{"formula": "Al6N2P3As", "sg": "P3m1", "case": "at 4 GPa", "xc": "DFT (PBEsol)", "average volume per atom [Å3/atom]": 17}
{"formula": "InCoRuV", "sg": "P4mm", "xc": "DFT (r2SCAN)", "average volume per atom [Å3/atom]": 14}
{"formula": "FeCo2Ir2ZnGa2", "sg": "P4mm", "xc": "hybrid DFT (HSE06)", "average volume per atom [Å3/atom]": 13}
{"formula": "SnAu", "sg": "Pm-3m", "xc": "DFT (PBEsol)", "average volume per atom [Å3/atom]": 21, "experimental value": "SnAu (P63/mmc): volume 22.35 Å³/atom (diffraction)"}
{"formula": "Nb2LiKSe6", "sg": "R3", "xc": "DFT (PBEsol)", "average volume per atom [Å3/atom]": 28}
{"formula": "RhNiMnTa", "sg": "I-4m2", "xc": "hybrid DFT (HSE06)", "remark": "doubtful: it relaxed to a cell whose proportions differ from the given one's by over 8%", "average volume per atom [Å3/atom]": 14}
{"formula": "Sn2Cd3Se3TeS", "sg": "Cm", "xc": "hybrid DFT (HSE06)", "average volume per atom [Å3/atom]": 31}
{"formula": "MoW5", "sg": "C2/m", "case": "+3.6% (100) biaxial strain", "xc": "DFT (PBEsol)", "average volume per atom [Å3/atom]": 16}